Lattice constant c: theory against experiment

FeNiGe (P63/mmc)
- calculated, DFT-PBE: 5.103 Å
- measured: 5.082 Å (MnGeNi type, hexagonal)

KMnP3O9 (P-6c2)
- calculated, PBE+U: 10.14 Å
- measured: 9.958 Å (benitoite type)

LiZnPS4 (I-4)
- calculated, DFT-PBE: 9.089 Å
- calculated, DFT-PBEsol: 8.881 Å
- calculated, DFT-r2SCAN: 8.971 Å
- measured: 8.914 Å (diffraction)

ErV2Ga4 (I4/mmm)
- calculated, DFT-PBEsol: 5.139 Å
- measured: 5.237 Å (diffraction)

trigonal Ge2Bi2Te5
- calculated, r2SCAN+rVV10: 17.48 Å
- measured: 17.35 Å (trigonal)
- measured: 17.366 Å (trigonal, 293 K)

Ba3Cr2MoO9 (P63/mmc)
- calculated, PBE+U: 14.18 Å
- measured: 14 Å (hexagonal BaTiO3 type)

C40 NbGe2
- calculated, DFT-PBE: 6.822 Å
- calculated, DFT-r2SCAN: 6.772 Å
- calculated, DFT-PBEsol: 6.753 Å
- measured: 6.77 Å (hexagonal)
- measured: 6.778 Å (CrSi2 type)
- measured: 6.784 Å (CrSi2 type)

Hf3Ge2 (P4/mbm)
- calculated, OFR2: 3.67 Å
- calculated, PBE0: 3.715 Å
- calculated, r2SCAN-L: 3.703 Å
- calculated, DFT (LDA): 3.613 Å
- calculated, PBE+D3: 3.665 Å
- calculated, DFT-r2SCAN: 3.702 Å
- calculated, DFT-HSE06: 3.715 Å
- calculated, DFT-PBEsol: 3.65 Å
- measured: 3.72 Å (U3Si2 type)

Er2SbO2 (I4/mmm)
- calculated, DFT-PBEsol: 13.52 Å
- measured: 13.007 Å (single crystal, 293 K, single-crystal X-ray diffraction)

Y2Pd2Pb (P4/mbm)
- calculated, DFT-PBEsol: 3.666 Å
- calculated, DFT-r2SCAN: 3.714 Å
- measured: 3.678 Å (diffraction)

K3YbV2O8 (P-3m1)
- calculated, DFT-PBEsol: 7.52 Å
- measured: 7.569 Å (single crystal, 293 K, single-crystal X-ray diffraction)

YMg2 (P63/mmc)
- calculated, DFT (LDA): 9.591 Å
- measured: 9.752 Å (diffraction)